DFT results

According to r²SCAN+D3, 6H-perovskite Ba$_{3}$ZnSb$_{2}$O$_{9}$ has a static k value of 18.7. When it is measured, the static permittivity is 13 (ceramic, at 7.7 GHz). At the GGA-PBE level, NiO (space group Fm-3m) shows a static k value of 27.6. Experiment gives it a static permittivity of 11.9 (single crystal, 298 K, dielectric measurement). According to r²SCAN+rVV10, zinc-blende GaP (space group F-43m) has a static k value of 11.3. Experimentally, GaP (F-43m) has a static permittivity of 11.1 (zincblende, 300 K). According to revPBE+D3, double perovskite Ca$_{2}$AlTaO$_{6}$ has a static k value of 21.6. Experimentally, Ca(Al0.5Ta0.5)O3 (alloy, perovskite, P21/c) has a static permittivity of 20 (ceramic, microwave frequency). According to r²SCAN+D3, cubic BN has a static k value of 6.9. When BN (F-43m) is measured, the static permittivity is 7.1 (300 K, infrared reflectivity). According to r²SCAN, LaPO4 (space group P21/c) has a static k value of 12.0. Experimentally, it has a static permittivity of 11.1 (ceramic, microwave frequency). According to r²SCAN, trirutile ZnTa$_{2}$O$_{6}$ has a static k value of 39.3. Experimentally, ZnTa2O6 (Pbcn) has a static permittivity of 38 (ceramic, 298 K). At the r²SCAN+D3, with HSE06's ε∞ level, spinel CdCr2S4 (space group Fd-3m) (remark: D3 may have made this false) shows a static k value of 10.2. Experiment gives it a static permittivity of 9.79 (spinel, 300 K). According to r²SCAN+rVV10, Be$_{2}$(BO$_{3}$)(OH) (space group Pbca, No. 61) has a static k value of 4.7. At the GGA-PBEsol level, rock-salt NaBr (space group Fm$\bar{3}$m, No. 225) shows a static k value of 6.5. In experiments on it, the static permittivity is 6.1 (NaCl type). According to r²SCAN+rVV10, InBr (space group Cmcm, No. 63) has a static k value of 45.3. As measured, it has a static permittivity of 34.7. According to B3LYP, rock-salt MgS (space group Fm$\bar{3}$m, No. 225) has a static k value of 18.4. Experiment gives it a static permittivity of 11 (rock salt). At the r²SCAN+D3 level, rhombohedral B$_{4}$C shows a static k value of 8.7. Experimentally, B4C (R-3m) has a static permittivity of 10 (rhombohedral). According to r²SCAN+D4, with HSE06's ε∞, Bi$_{3}$FeMo$_{2}$O$_{12}$ (space group C2/c, No. 15) has a static k value of 25.6. According to PBE+D3, scheelite-type PbWO4 (space group I41/a) (remark: D3 may have made this false) has a static k value of 23.2. In experiments on it, the static permittivity is 21.4 (ceramic, microwave frequency). According to GGA-PBE, layered perovskite Sr$_{2}$Nb$_{2}$O$_{7}$ (space group Cmc2$_{1}$, No. 36) has a static k value of 78.7. Experimentally, it has a static permittivity of 42 (at 100 kHz). At the GGA-PBE level, LiFePO$_{4}$ (space group Pnma, No. 62) shows a static k value of 10.5. At the GGA-PBE level, BaTe$_{4}$O$_{9}$ (space group C2/c, No. 15) shows a static k value of 18.8. Experimentally, BaTe4O9 (monoclinic) has a static permittivity of 17.5 (ceramic, microwave frequency). At the r²SCAN+D3 level, Ag2MoO4 (space group Fd-3m) (remark: D3 may have made this false) shows a static k value of 9.5. As measured, it has a static permittivity of 8.1 (polycrystal, microwave permittivity). According to revPBE+D3, double perovskite La$_{2}$MgTiO$_{6}$ has a static k value of 32.4. When La2MgTiO6 (P21/c) is measured, the static permittivity is 27.6 (complex perovskite, at microwave frequency). At the PBE+D3 level, fluorite-type SrCl$_{2}$ (space group Fm$\bar{3}$m, No. 225) shows a static k value of 7.8. Measurements on SrCl2 (Fm-3m) find a static permittivity of 9.2 (fluorite, 298 K). At the revPBE level, CaTe$_{2}$O$_{5}$ (space group P2$_{1}$/c, No. 14) shows a static k value of 12.5. Experimentally, CaTe2O5 (phase not stated) has a static permittivity of 19.3 (ceramic, at 10 GHz). According to PBE+D3, BaFeF$_{4}$ (space group Cmc2$_{1}$, No. 36) has a static k value of 12.8. At the revPBE+D3 level, rock-salt NaCl (space group Fm-3m) shows a static k value of 5.4. When NaCl (Fm-3m) is measured, the static permittivity is 5.85 (single crystal, static). At the r²SCAN+D4 level, ScF3 (space group Pm-3m) shows a static k value of 7.4. According to r²SCAN+rVV10, 2H-MoSe$_{2}$ has a static k value of 13.2. In experiments on it, the static permittivity is 17.8 (2H, in the basal plane, infrared reflectivity). At the revPBE+D3 level, InI (space group Cmcm, No. 63) shows a static k value of 34.1. When it is measured, the static permittivity is 25.7. At the RPBE level, LiH (space group Fm$\bar{3}$m, No. 225) shows a static k value of 15.5. In the lab, LiH (Fm-3m) shows a static permittivity of 13.2 (298 K, 6Li isotope). At the r²SCAN level, zinc-blende ZnSe (space group F$\bar{4}$3m, No. 216) shows a static k value of 9.4. In experiments on ZnSe (F-43m), the static permittivity is 9.2 (zincblende). At the r²SCAN0 level, K2Mo2O7 (space group P-1) shows a static k value of 10.0. In experiments on it, the static permittivity is 7.5 (triclinic, ceramic, at microwave frequency). At the HSE06+D3 level, defect stannite HgIn$_{2}$Te$_{4}$ shows a static k value of 13.2. When it is measured, the static permittivity is 11.06 (defect stannite, single crystal, in the basal plane, 300 K, infrared reflectivity). According to PBE+D3, tetragonal KN3 (space group I4/mcm) has a static k value of 5.6. Experiment gives KN3 (I4/mcm) a static permittivity of 6.9.